First-principles data

Within PET-OMat-S (machine-learned potential), PbHg4S5 (lead mercury sulfide) (space group #139) (pressurized to 2 GPa) is found to have a volume of 22.1 Å³/atom.

the U-Hg compound UHg2 (space group #191) ((0001) in-plane biaxial strain of +2.4%) was studied in GGA-PBEsol, where its volume equals 22.6 Å³/atom. In the lab, unstrained UHg2 (P6/mmm) shows a volume of 23.00 Å³/atom (diffraction).

Within GGA-PBEsol, CaAg4P2 (space group R-3m) is found to have a volume of 18.0 Å³/atom.

HfSe2I2 (space group P-1) was studied in PET-MAD-S 1.6+D3(BJ) (machine-learned potential), where its volume equals 31.8 Å³/atom.